Simulation summary

With PBE+D3(BJ), we obtain for monoclinic Ti2SiTe6 (space group C2/m, no. 12) ((001)-plane biaxial strain: -1%) a first-shell Ti bond distance (max.) of 2.778 Å and a lattice strain perpendicular to the (001) planes of 0.767 %. Calculations on TiN (titanium nitride) (+3% uniaxial deformation along [001]) with r2SCAN meta-GGA yield an average DOS within approximately ±0.2 eV of the Fermi level of 0.400 states/eV per atom and a Fermi-surface average of vF of 7.455 10⁵ m/s. With GGA-PBEsol, we obtain for orthorhombic BeCdSeS (space group Pmm2, no. 25) an E_form of -0.70 eV/atom. Calculations on trigonal Cd3Se2Te (space group P3m1, no. 156) (P3m1 ordering, 33% unlike pairs) with r2SCAN+D4 yield a computed Eg of 0.57 eV. With GGA-PBE, we obtain for orthorhombic Sc2YInN4 (space group Pmm2, no. 25) a V/N of 12.8 Å³/atom. Calculations on hexagonal B2NAs (space group P-6m2, no. 187) with rev-vdW-DF2 yield a crystal density of 3.387 g cm⁻³, an average nearest-neighbor distance of 1.766 Å, an a-axis length of 3.059 Å and an average As-site bond length (3 nearest neighbors) of 1.766 Å. Calculations on trigonal TiSiC2 (space group P3m1, no. 156) ((0001)-plane biaxial strain: +2%) with GGA-PBEsol (remark: without LO-TO splitting) yield a highest optical phonon frequency at Γ of 786 1/cm. With GGA-PBEsol, we obtain for monoclinic In4BrClI2 (space group Cm, no. 8) (at a pressure of 0.5 GPa) a first-shell In bond distance (max.) of 3.711 Å and a ΔV/V0 of -2.224 %. Calculations on chalcopyrite copper gallium telluride (space group I-42d, no. 122) with GGA-PBE (remark: doubtful: the gap is so narrow that the bands may be inverted) yield a conduction-band effective mass of 0.03 m0. Calculations on monoclinic SnGeSi2O8 (space group C2, no. 5) with rigid-ion Morse (force field) yield a softest optical mode frequency at q = 0 (negative if unstable) of 45.83 1/cm. Calculations on fluorite-type Al2Cu (at a pressure of 20 GPa) with GGA-PBE (remark: without LO-TO splitting) yield a highest optical phonon frequency at Γ of 360 1/cm. Calculations on rhombohedral B6AlSb7 (space group R3, no. 146) with r2SCAN meta-GGA (remark: doubtful: it includes the strain energy of another functional's geometry) yield an E_form of 0.32 eV/atom. Calculations on monoclinic SnGe3SeTe3 (space group Cm, no. 8) ((001)-plane biaxial strain: -1%) with SevenNet-0 (machine-learned potential) yield a V/N of 28.3 Å³/atom. Experiment gives unstrained Te (P3121) a volume of 34.00 Å³/atom (diffraction). Calculations on trigonal tellurium (space group P3221, no. 154) (+3.6% uniaxial deformation along [0001]) with GGA-PBE yield a V/N of 35.1 Å³/atom. With PET-OMAD-S (machine-learned potential), we obtain for orthorhombic WTiO4 (space group Pmmm, no. 47) ((100)-plane biaxial strain: -1.5%) an E(ε) − E(0) of 6.014 meV/atom and an average in-plane stress (tensile positive) of -6.115 GPa. With rigid-ion Morse (force field), we obtain for trigonal MgNi2O3 (space group P-3m1, no. 164) (-3% biaxial strain in (0001), no Poisson relaxation) a softest optical mode frequency at q = 0 (negative if unstable) of 170.7 1/cm. Calculations on rhombohedral AuInSSe (space group R3m, no. 160) with PBE+D3(BJ) yield an E_form of -0.26 eV/atom. With DFT-LDA, we obtain for orthorhombic Cd3CTe (space group Pmmm, no. 47) an average DOS within approximately ±0.2 eV of the Fermi level of 0.252 states/eV per atom. Calculations on a freestanding sheet of TaMoS4 (uniaxial ΔL/L0 = +1% along the in-plane direction orthogonal to a shortest lattice vector) with PBE+SOC yield a WF of 5.95 eV. With HSE06 hybrid DFT, we obtain for tetragonal Ba2CeTiO6 (space group P4/mmm, no. 123) (at the lattice parameters of Ba2CeZrO6) a computed Eg of 3.47 eV. In experiments on CdS (wurtzite, zincblende), the band gap is 2.42 eV (300 K, direct). With GGA-PBE, we obtain for CdS (space group P63/mmc) a computed Eg of 0.54 eV. Measurements on Sb2O3 (Pccn) find a band gap of 3.32 eV (powder, UV-Vis diffuse reflectance). Calculations on orthorhombic Sb2O3 (antimony trioxide) (space group Pccn, no. 56) with HSE06@PBE yield a computed lowest direct band-gap energy E_dir of 2.800 eV. With Vashishta (force field), we obtain for 19H-SiC (space group P3m1) (+2.4% biaxial strain in the (0001) plane) an E(ε) − E(0) of 15.59 meV/atom and an average in-plane stress (tensile positive) of 9.592 GPa. Calculations on orthorhombic Ag3Cu3Sn2 (space group Pmm2, no. 25) ((001)-plane biaxial strain: -1%) with DFT-LDA yield a computed Eg of 0.00 eV.